Simulation summary

indium gallium sulfide (InGaS2) in R3m, uniaxial strain ε = +0.5% along [0001] by rVV10 → volume per atom 24.8 A^3/atom
intermetallic Pt7Ni in Fm-3m, biaxially strained by +2% in the (001) plane by HSE06 → volume per atom 15.0 A^3/atom
Cu2MoBr6 in R-3, -1.2% biaxial strain in the (0001) plane by rVV10 → volume per atom 25.7 A^3/atom
WMnFeAl in F-43m by MACE-MPA-0 (machine-learned potential) → volume per atom 12.7 A^3/atom
intermetallic Nb2VCu in Ama2 by SevenNet-0 (machine-learned potential) → volume per atom 15.7 A^3/atom
α-Ti in P63/mmc, -2% uniaxial strain along [0001] by PBEsol → volume per atom 16.6 A^3/atom [measured: unstrained Ti (P63/mmc): volume = 17.64 Å³/atom (diffraction)]
tetragonal GeMn3 in I4/mmm by PBEsol (remark: not the ground state) → volume per atom 11.5 A^3/atom
O8SiSn3 in P-4m2, at p = 2.5 GPa by PET-MAD-S 1.6+D3(BJ) (machine-learned potential) → volume per atom 12.2 A^3/atom
YMn2Sn2 in I4/mmm by r2SCAN (remark: not the ground state) → volume per atom 22.5 A^3/atom
lead mercury zinc telluride (Pb2HgZnTe4) in Pmm2 by PBEsol → volume per atom 37.9 A^3/atom
InO4P in I41/amd by MS2 → volume per atom 11.0 A^3/atom [measured: InO4P (Cmcm): volume = 11.75 Å³/atom (diffraction)]
intermetallic V2Mo3 in R-3m by r2SCAN → volume per atom 14.6 A^3/atom
delta-H2Y by r2SCAN+D3(BJ)-ATM → volume per atom 11.6 A^3/atom [measured: volume = 12.02 Å³/atom (diffraction)]
barium calcium telluride (Ba3CaTe4) in Cmmm, biaxially strained by -1% in the (001) plane by optB88-vdW → volume per atom 40.3 A^3/atom
Hf2Zr2As in P-3m1 by LDA → volume per atom 20.9 A^3/atom
scandium zirconium magnesium nitride (ScZr2MgN) in P4/mmm, biaxially strained by +0.8% in the (001) plane by rSCAN → volume per atom 18.5 A^3/atom